Simulation summary

Sn$_2$CuPd$_2$Au in #156 by hybrid DFT (HSE06) => volume per atom 17.0 Å3/atom
TaYN$_2$ in #194 by DFT (r2SCAN) => volume per atom 12.1 Å3/atom
Pb$_5$Mg$_2$S$_5$Se$_2$ in #8, -2% uniaxial deformation along [010] by PET-MAD-S 1.6 (machine-learned potential) => volume per atom 24.7 Å3/atom
InMg$_7$ in #187 by vdW-DF2 => volume per atom 23.4 Å3/atom
C$_{14}$H$_8$N$_2$ in #4 by PET-MAD-S 1.6+D3(BJ) (machine-learned potential) => volume per atom 10.4 Å3/atom [experiment: volume = 10.79 Å³/atom (173 K, diffraction)]
ZnBa$_3$Se$_4$ in #167, +0.8% uniaxial deformation along [0001] by DFT (PBEsol) => volume per atom 31.7 Å3/atom
Pt$_3$TiS$_3$Te$_4$Se in #8, +0.8% (100) biaxial strain by rev-vdW-DF2 => volume per atom 22.8 Å3/atom
Al$_2$SSe$_2$ in #109, external pressure of 2 GPa by DFT (r2SCAN) => volume per atom 25.7 Å3/atom
yttrium platinum borocarbide in #139 by r²SCAN+SOC => volume per atom 12.8 Å3/atom
Ca$_2$GeS$_4$ in #11, -1.2% uniaxial deformation along [001] by DFT (r2SCAN) => volume per atom 22.9 Å3/atom
C2H8FN4O4P in Cc, -1.5% uniaxial strain along [001] by r²SCAN+D3(BJ) => volume per atom 9.0 Å3/atom [experiment: unstrained C2H8FN4O4P (Cc): volume = 9.40 Å³/atom (120 K, diffraction)]
Cu$_2$Pd$_3$Mg in #164, +4.5% (10$\bar{1}$0) biaxial strain by rSCAN => volume per atom 14.6 Å3/atom
CuPd$_2$Fe in #139, parallel magnetic moments by WC => volume per atom 13.2 Å3/atom
Ni$_7$Mo in #187, +0.5% (0001) biaxial strain by DFT (LDA) => volume per atom 10.7 Å3/atom
TiSiC$_2$ in #160 by rSCAN => volume per atom 11.7 Å3/atom
GaNi$_8$Gd$_2$Ge in #71 by DFT (PBEsol) => volume per atom 13.6 Å3/atom
C$_4$Cl$_4$S$_3$ in #2, external pressure of 4.5 GPa by rVV10 => volume per atom 17.1 Å3/atom [experiment: C4Cl4S3 (P-1) at ambient pressure: volume = 21.18 Å³/atom (180 K, diffraction)]
C$_8$H$_6$N$_2$O$_2$S$_4$ in #2, external pressure of 2 GPa by HSE06+D3 => volume per atom 11.3 Å3/atom [experiment: C8H6N2O2S4 (P-1) at ambient pressure: volume = 12.81 Å³/atom (298 K, diffraction)]
HgCd$_3$Se$_4$ in #25 by mBEEF => volume per atom 29.4 Å3/atom
Al$_3$NbCN$_3$ in #156 by OFR2 => volume per atom 9.5 Å3/atom
Pd$_4$Pt$_2$ZrHf in #123, +1.6% (110) biaxial strain by DFT (PBEsol) => volume per atom 15.9 Å3/atom
ZrAs$_2$O$_6$F$_2$ in #164, -1.2% uniaxial deformation along [0001] by rev-vdW-DF2 => volume per atom 14.9 Å3/atom
Ni$_7$CoSi$_2$Ge$_2$ in #6, external pressure of 10 GPa by DFT (PBEsol) => volume per atom 10.5 Å3/atom
NbHfCdC in #10 by hybrid DFT (HSE06) => volume per atom 16.6 Å3/atom